| formula | space group | case | method | atomic volume [Å³/atom] | experiment |
|---|---|---|---|---|---|
| Ga2AgLiSe4 | I-4, no. 82 | - | r2SCAN+D3(BJ) | 24 | - |
| Be7HgS5Se3 | P3m1, no. 156 | - | PET-OMat-S+D3(BJ) (machine-learned potential) | 16 | - |
| Ga4CuAu | P4/mmm, no. 123 | - | GGA-PBEsol | 17 | - |
| Cs2TeCl4I2 | I4/m | - | GGA-PBEsol | 36 | - |
| Al2PtRh | Cmmm, no. 65 | - | r2SCAN+SOC | 14 | - |
| Mo7NbC4 | P3m1, no. 156 | - | GGA-PBEsol | 12 | - |
| InPd3 | Pm-3m, no. 221 | - | SCAN | 16 | - |
| SnPt8 | I4/mmm, no. 139 | - | SOGGA | 15 | - |
| Ca2SbH | P4/nmm, no. 129 | - | PET-MAD-S 1.6 (machine-learned potential) | 23 | - |
| Ru2Al3 | P-3m1, no. 164 | - | HSE06 | 15 | - |
| Au2SbSe | Cm, no. 8 | - | GGA-PBEsol | 21 | - |
| chalcopyrite MgSiP2 | - | -0.75% uniaxial deformation along [001] | WC | 21 | unstrained MgSiP2 (I-42d): volume = 20.65 Å³/atom (diffraction) |
| Ni4CaO8 | R-3m, no. 166 | -1% uniaxial deformation along [0001] | HSE06 | 12 | - |
| YKFr2Cl6 | Fm-3m, no. 225 | - | PET-MAD-S 1.6 (machine-learned potential) | 36 | - |
| ZnGaYLa | F-43m, no. 216 | - | PBEsol+SOC | 24 | - |
| MgAgSr2 | Amm2, no. 38 | - | r²SCAN | 36 | - |
| c-Zr3N4 | I-43d, no. 220 | - | PET-OMat-S (machine-learned potential) | 11 | volume = 10.94 Å³/atom (diffraction) |
| Zn2Ni4La | I4/mmm, no. 139 | - | GGA-PBEsol | 14 | - |
| GaAlIn2Te4 | I-42m, no. 121 | - | HSE06 | 31 | - |
| Zr3Mg | Cmcm, no. 63 | - | optB88-vdW | 23 | - |
| TaPt | Pmma | - | HSE06 | 16 | - |
| K3InBr4 | I4/mmm | +1.2% biaxial strain in the (001) plane | LDA | 33 | - |
| Na2MgSiSe4 | I-42m, no. 121 | - | PET-OMAD-S (machine-learned potential) | 27 | - |
| Zr2AgAl | P4/mmm | - | MS-B86bl | 19 | - |